According to PBE, triclinic B2 H2 In2 K1 O18 P4 Rb1 (P1) has a density of 3.413 g/cm³, a mean distance to the nearest neighbour of 1.577 Å, a lattice constant a of 5.384 Å, a lattice constant b of 8.485 Å, a lattice constant c of 8.552 Å and a mean distance from K to its 10 nearest neighbours of 3.047 Å.
At the PBE level, monoclinic Co1 Nb2 O6 (C2/m) shows a net magnetic moment of 0.33 μB per atom.
At the SCAN level, Fe substituting for Mo in 2H-MoTe2 (P63/mmc) (under -2% of biaxial strain in the (0001) plane, 1 in 8) shows a net spin moment of the cell of 2 μB and a largest spin moment on one atom of 2.606 μB.
According to PBE, the (100) surface of Cs5Sr2BiSb2 (I4mm) (12.0 Å film) has a mean distance to the nearest neighbour of 3.651 Å, a distance between the film's outermost nuclei of 10.85 Å and a shortest distance between two atoms of 3.241 Å.
According to PBEsol, the (100) surface plane of monoclinic ordered Sc0.6In0.4N (C2/m) (film 4.7 angstroms in thickness) has a surface energy of 2.98 J/m².
According to vdW-DF-cx, orthorhombic ordered InCl0.5Br0.5 (Amm2) has a hole mass (harmonic mean over directions) of 0.328 m_e.
According to PBE+rVV10L, the (010) surface of Ge2Sb2Te5 (Cm) (9.0 Å film) has a calculated band gap of 0.00 eV. When Ge2Sb2Te5 (hexagonal) is measured, the optical gap is 0.5 eV (degenerate p-type, Burstein-Moss shifted).
According to r2SCAN, the (10-10) surface plane of hexagonal Ga1 Rh1 Th1 (P-62m) (film 18.4 angstroms in thickness) has a density of states within about 0.2 eV of the Fermi level of 0.643 states/eV per atom.
According to PBEsol, cubic Bi1 Li1 Mg1 (F-43m) has a calculated band gap of 0.00 eV. In experiments on Bi1 Li1 Mg1 (F-43m), the band gap is 0.4 eV (antifluorite type).
At the optB88-vdW level, a 2D slab of orthorhombic ordered WS1.5Te0.5 (Pmn21) (2-layer) shows a calculated band gap of 0.69 eV.
At the PBEsol level, V_Ta⁰ (site 2 of 2) in hexagonal C1 Ta1 (P63mc) (tantalum-rich, 32 atoms/cell) (remark: doubtful: it includes the strain energy of another functional's geometry) shows a formation energy of 4.34 eV.
At the PBE level, the (001) surface of TiGe2O6 (C2) (5.9 Å film) shows a calculated smallest direct gap of 2.830 eV.
According to PBE, a 2D slab of Pt1 Se4 Sn1 has an electron affinity of 4.65 eV.
According to PBE, monoclinic Al3 Ga2 N6 Sc1 (C2/m) (remark: doubtful: it includes the strain energy of another functional's geometry) has a formation energy of -0.85 eV per atom.
According to LDA, the (10-10) surface of hexagonal FeTe (P63/mmc) (7.1 Å film) has a density of states within about 0.2 eV of the Fermi level of 1.473 states/eV per atom, a spin polarisation near the Fermi level of -42.91 % and a largest spin moment on one atom of 2.200 μB.
At the PBEsol level, a (0001)-oriented film of Ti (~9 Å thick, outermost Ti replaced by Nb) shows a work function of 4.94 eV.
According to PBE0@PBE, the (0001) surface plane of β-Si3N4 (P63/m) (film 5.8 angstroms in thickness) has a calculated smallest direct gap of 4.468 eV. As measured, bulk Si3N4 (Fd-3m) has a band gap of 5.05 eV.
According to PBEsol, the (010) surface plane of monoclinic N2 Ta1 W1 (Cm) (film 7.6 angstroms in thickness) has a surface energy of 1.60 J/m².
At the PBE level, Sn3SiGe4 (P-43m) shows a longitudinal speed of sound in a polycrystal of 4.334 km/s, a transverse speed of sound in a polycrystal of 2.564 km/s and an elastic Debye temperature of 279.2 K.
At the rSCAN level, L10 FeNi shows a density of states within about 0.4 eV of the Fermi level of 0.571 states/eV per atom, a spin polarisation near the Fermi level of -55.44 % and a largest spin moment on one atom of 2.855 μB. In the lab, FeNi (alloy, Fm-3m) shows an ordered moment of 2.6 μB (for Fe, neutron diffuse scattering).
According to SevenNet-l3i5 (machine-learned potential), a sheet of WMoSTe3 (Pmc21) (1 layer) (remark: doubtful: it includes the strain energy of another functional's geometry) has a formation energy of -0.32 eV per atom.
According to LDA, a sheet of WMoSSe3 (Pmn21) (1 layer) has a hole mass (harmonic mean over directions) of 0.554 m_e.
At the r2SCAN level, the (10-10) surface plane of hexagonal Mn3 Pt1 (P63/mmc) (film 8.9 angstroms in thickness) (remark: doubtful) shows a surface energy of 2.71 J/m².
According to PBE, Ge_Si⁰ (site 1 of 2) in trigonal Ge2 Si1 (P3m1) (simulation box of 24 atoms) has a mean outward shift of the defect site's first shell of neighbours of 0.041 Å and a largest shift of a host atom of 0.050 Å.
At the r2SCAN+D3(BJ)-ATM level, Ge_Si (next to 1 Hf, 2 Si, 4 Ti and 2 Zr) in triclinic Hf1 Si4 Ti2 Zr1 (P-1) (1 of 16 replaced) shows a density of states within about 0.4 eV of the Fermi level of 0.337 states/eV per atom.
At the LDA level, tetragonal Ge1 O8 Si1 Th2 (I-4m2) shows a volume of 13.6 Å³ per atom.
According to PBEsol, Mo_Nb in cubic Co4 Nb1 Ti1 (F-43m) (1 of 4 replaced) has a substitution energy of 0.70 eV.
According to SevenNet-0 (machine-learned potential), BaSrZr2O6 (Fm-3m) has a volume of 15.1 Å³ per atom.
According to PET-MAD-S 1.6 (machine-learned potential), the (11-20) surface of In2CTe (R3m) (3.9 Å film) has a surface energy of 0.44 J/m².
At the PBE+D3(BJ) level, monoclinic Br6 Cl2 Hf1 Ti1 (P2) shows a mean distance from Cl to its nearest neighbour of 2.399 Å and a mean distance from Br to its nearest neighbour of 2.482 Å.
According to r2SCAN, HfWO5 (Pm) has a lattice constant a of 3.883 Å, a lattice constant b of 3.780 Å, a lattice constant c of 6.530 Å, a density of 7.739 g/cm³, a mean distance to the nearest neighbour of 1.887 Å and a mean distance from W to its 6 nearest neighbours of 1.918 Å.
According to LAK, Pd (Fm-3m) has a density of states within about 0.4 eV of the Fermi level of 1.759 states/eV per atom.